Computed values

With PBE+D3(BJ), we obtain for MgSiN2 [P-6m2, No. 187] an atomic volume of 12.9 Å³/atom.
Calculations on AgInSn [F-43m] with PBE+D3(BJ) yield an atomic volume of 25.8 Å³/atom.
Calculations on rutile (TiO2) (-0.75% biaxial strain in the (100) plane) with DFT-PBEsol yield a total energy per atom referenced to zero strain of 1.222 meV/atom and a mean in-plane normal stress in the tension-positive convention of -2.305 GPa.
With DFT-r2SCAN, we obtain for Li2TaNbO6 [Fm-3m] (at 7.5 GPa) a lattice constant a of 7.778 angstrom, a theoretical density of 5.417 g cm⁻³, a mean NN distance of 2.104 angstrom, a shortest Li–X distance (X in the first shell) of 2.750 angstrom, a longest center-to-vertex distance in the Li coordination polyhedron of 2.750 angstrom and a ΔV/V_0 of -3.306 %.
With DFT-PBE, we obtain for Co2Ag2AlAs [P3m1, No. 156] an atomic volume of 15.4 Å³/atom.
Calculations on MnZnSb2O7 [C2, No. 5] (-1.6% uniaxial strain along [010]) with SevenNet-0 (machine-learned potential) yield a total energy per atom referenced to zero strain of 0.386 meV/atom and a σ (uniaxial, tension positive) of -0.504 GPa.
With DFT-PBE, we obtain for Hf4VTa5Si6 [P3, No. 143] a calculated energy band gap of 0.00 eV.
Calculations on rock-salt PbSe with DFT-r2SCAN yield a theoretical density of 8.061 g cm⁻³, a mean NN distance of 3.089 angstrom, a lattice constant a of 6.178 angstrom and a ⟨d⟩ from the Pb site to its 6 NNs of 3.089 angstrom. As measured, PbSe (Fm-3m) has a density of 8.26 g/cm³ (rock salt) and a = 6.124 Å (halite, 298 K).
Calculations on Y2Zn17 [R-3m, No. 166] with DFT-PBE yield a theoretical density of 6.988 g cm⁻³, a mean NN distance of 2.629 angstrom, a lattice constant a of 8.984 angstrom, a c lattice constant of 13.15 angstrom and a ⟨d⟩ from the Y site to its 19 NNs of 3.283 angstrom. When it is measured, a = 8.972, c = 13.141 Å (diffraction).
Calculations on BiScO3 [R3m] with LDA+U yield a calculated direct band gap of 3.329 eV.
Calculations on rutile SnO2 [P42/mnm, No. 136] (+1% uniaxial strain along [100]) with HSE06@PBE yield a calculated direct band gap of 2.705 eV. Experimentally, SnO2 (P42/mnm) has a band gap of 3.5 eV (n-type electrode).
Calculations on Sc3Al2N5 [C2/m, No. 12] (+1.5% biaxial strain in the (100) plane) with DFT-PBEsol yield an electron band mass of 0.32 m₀.
With r2SCAN+D4, we obtain for GaAl2BN4 [P-6m2, No. 187] (remark: doubtful: it includes the strain energy of another functional's geometry) a formation energy of -0.55 eV per atom.
Calculations on Mg3ZnO4 [P4/mmm, No. 123] (-2.4% uniaxial strain along [001]) with DFT-PBE yield a total energy per atom referenced to zero strain of 3.999 meV/atom and a σ (uniaxial, tension positive) of -5.516 GPa.
Calculations on HfTi3Si4 [Pmmm, No. 47] (-1.5% uniaxial strain along [001]) with DFT-PBEsol yield a density of electronic states g(E) within roughly 0.2 eV on either side of the Fermi level of 0.532 states/eV per atom, a total energy per atom referenced to zero strain of 1.882 meV/atom and a σ (uniaxial, tension positive) of -2.659 GPa.
With DFT-PBE, we obtain for MoWO5 [I4mm, No. 107] a density of electronic states g(E) within roughly 0.2 eV on either side of the Fermi level of 0.412 states/eV per atom.
With DFT-PBEsol, we obtain for a nanosheet of MoTe2 (+0.5% biaxial strain in its plane) an ionization potential of 4.96 eV.
With PBE+U, we obtain for Na5GdO4 [Pmmn, No. 59] a lattice constant a of 7.605 angstrom, a cell length b of 7.949 angstrom and a c lattice constant of 5.592 angstrom.
With DFT-PBE, we obtain for Al2PAs [R3m, No. 160] a calculated energy band gap of 1.37 eV.
Calculations on a nanosheet of ZrTiSe4 (+1.6% biaxial strain in its plane) with PET-OMat-S (machine-learned potential) yield a total energy per atom referenced to zero strain of 4.321 meV/atom and an avg. in-plane σ_2D (tension > 0) of 1.074 N/m.
Calculations on LaAl2N3 [P-3m1, No. 164] with PET-OMAD-S (machine-learned potential) yield a Voigt–Reuss–Hill shear modulus of 60.92 GPa, an isotropic Young's modulus in the Voigt–Reuss–Hill (VRH) scheme of 163.9 GPa, an elastic constant C11 of 222.5 GPa, an elastic constant C12 of 138.4 GPa, an elastic constant C13 of 124.7 GPa and an elastic constant C33 of 414.2 GPa.
Calculations on Ca6CoNiTi2O12 [R32, No. 155] with DFT-PBEsol yield a maximum local spin moment of 2.459 μ_B.
Calculations on Gd2CuO4 [I4/mmm, No. 139] (-3% biaxial strain in the (001) plane) with DFT-PBE yield a lattice constant a of 3.795 angstrom, a c lattice constant of 12.17 angstrom, a theoretical density of 8.379 g cm⁻³, a mean NN distance of 2.103 angstrom, a shortest Cu–X distance (X in the first shell) of 1.897 angstrom and a longest center-to-vertex distance in the Cu coordination polyhedron of 1.897 angstrom. Experimentally, unstrained Gd2CuO4 (I4/mmm) has a = 3.892, c = 11.878 Å (295 K, X-ray diffraction).
With DFT-r2SCAN, we obtain for Cs2NaAgF6 [Fm-3m, No. 225] a theoretical density of 4.921 g cm⁻³, a mean NN distance of 2.328 angstrom and a lattice constant a of 8.833 angstrom.
With GLLB-SC, we obtain for zinc-blende AlAs [F-43m] (-0.5% biaxial strain in the (001) plane) a calculated direct band gap of 3.128 eV. As measured, unstrained AlAs (zincblende, F-43m) has a smallest direct gap of 3.03 eV (300 K, excitonic gap, high impurity content, photoluminescence).
With PET-MAD-S 1.6 (machine-learned potential), we obtain for β-TaRu (remark: without LO-TO splitting) a maximum zone-center phonon frequency (no LO-TO splitting) of 168 cm-1.
With DFT (LDA), we obtain for orthorhombic CaMnO3 (spins ferromagnetic) a net magnetic moment μ of 0.60 Bohr magnetons per atom.
With DFT-PBEsol, we obtain for LaHg5 [P6/mmm, No. 191] an atomic volume of 24.8 Å³/atom.
Calculations on antifluorite Mg2Pb (+1.5% biaxial strain in the (001) plane) with DFT-PBEsol yield a total energy per atom referenced to zero strain of 2.961 meV/atom and a mean in-plane normal stress in the tension-positive convention of 1.049 GPa.
With DFT-PBE, we obtain for ZrMoO5 [Pm, No. 6] (+1% biaxial strain in the (010) plane) a longest center-to-vertex distance in the Mo coordination polyhedron of 2.266 angstrom and a perpendicular strain ε_⊥ along the (010) normal of -0.208 %.
With DFT-PBEsol, we obtain for Al5Sb4As [I-4, No. 82] a static relative permittivity of 13.1.
With DFT-PBEsol, we obtain for CuCoNi [I4mm] a net magnetic moment μ of 0.72 Bohr magnetons per atom.